First-principles data

According to WC, Ba1 Ge1 Te2 (R3̄m) has a hole mass (harmonic mean over directions) of 0.430 m_e.
According to HSE06 hybrid DFT, TiVMoTe6 (Cm) (remark: doubtful: it includes the strain energy of another functional's geometry) has an energy of formation of -0.5 eV/atom.
At the SOGGA11 level, Pd2 Ti1 (I4/mmm) (-2% [001] uniaxial strain) shows a lowest optical phonon at the zone centre (negative if imaginary) of 125.1 cm⁻¹.
At the DFT (PBEsol) level, Al1 H1 P1 Rb1 (P6₃mc) ((0001) biaxial strain, ε = +1.5%) shows a lowest optical phonon at the zone centre (negative if imaginary) of 62.42 cm⁻¹.
At the r2SCAN meta-GGA level, Al2 As3 P1 Sr3 (C2) shows an energy of formation of -1.2 eV/atom.
According to DFT (PBEsol), Ca2 Sn1 Te3 (P3̄m1) has an elastic Debye temperature of 231.2 K.
According to DFT-LDA, Cd4SnSb (P4/mmm) (on the lattice of Mg4SnSb) has a density of states within about 0.2 eV of the Fermi level of 0.362 states/eV per atom.
At the PET-OMat-S (machine-learned potential) level, Pt1 V2 (Fmmm) (constrained to the V₂Ni lattice) (remark: without LO-TO splitting) shows a top optical phonon of 376 cm-1.
At the DFT (PBEsol) level, Ra2LaSbO6 (R-3) shows a volume of 16 Å³/atom.
At the r2SCAN+rVV10 level, Co1 Ir2 Ni1 Si2 (I4̄) shows a volume of 13 Å³/atom.
According to r2SCAN meta-GGA, ReFePt (P3m1) (remark: not the ground state) has a net moment of 1.0 μB/atom.
At the r2SCAN meta-GGA level, Hf2 Ir1 (I4/mcm) shows an energy of formation of -0.8 eV/atom.
At the DFT (PBEsol) level, Sr2Ni3P4 (P-4m2) shows an elastic constant C33 of 180.3 GPa, an elastic constant C44 of 81.72 GPa, a Poisson's ratio (Hill average) of 0.229, a longitudinal speed of sound in a polycrystal of 6.154 km/s, a transverse speed of sound in a polycrystal of 3.650 km/s and an elastic Debye temperature of 475.9 K.
At the r2SCAN+SOC level, S1 Ta1 (P6₃/mmc) shows a density of states within about 0.2 eV of the Fermi level of 0.563 states/eV per atom.
According to HISS, Cu1 La1 O1 (P4/nmm) has a calculated band gap of 0.0 eV.
At the DFT (PBEsol) level, As1 Nb8 P7 (Cmm2) (remark: without LO-TO splitting) shows a top optical phonon of 407 cm-1.
At the HSE06 hybrid DFT level, Zn2 Zr1 (P6₃/mmc) shows an energy of formation of -0.2 eV/atom. Experiment gives Zn2 Zr1 (Fd-3m) a formation enthalpy of -148 kJ/mol (298 K).
At the HSE06 hybrid DFT level, K2VI3F (Immm) shows a density of 3.855 g/cm³, a mean distance to the nearest neighbour of 2.854 Å, a lattice constant a of 4.220 Å, a lattice constant b of 5.807 Å, a lattice constant c of 18.59 Å and a mean distance from the I site to its first shell of neighbours of 2.918 Å.
According to HSE06 hybrid DFT, Ca1 Se1 Te3 Zn3 (R3m) has a calculated band gap of 2.2 eV.
At the HISS+SOC level, At1 Ba2 O6 Rb1 (R3̄) (remark: without LO-TO splitting) shows a top optical phonon of 690 cm-1.
According to MS2, Mg3GeN (Pm-3m) has an energy of formation of -0.5 eV/atom.
According to DSH, Al2PAs (Pmc21) (+1.5% uniaxial strain along [100]) has a calculated smallest direct gap of 2.422 eV.
At the HSE06+D3(BJ) level, Br1 N1 Ti1 (R3̄m) (-3% [112̄0] uniaxial strain) shows a volume of 15 Å³/atom. As measured, unstrained Br1 N1 Ti1 (Pmmn) has a volume of 18.26 Å³/atom (diffraction).
At the r2SCAN meta-GGA level, Mg5STe4 (I-4m2) (remark: without LO-TO splitting) shows a top optical phonon of 317 cm-1.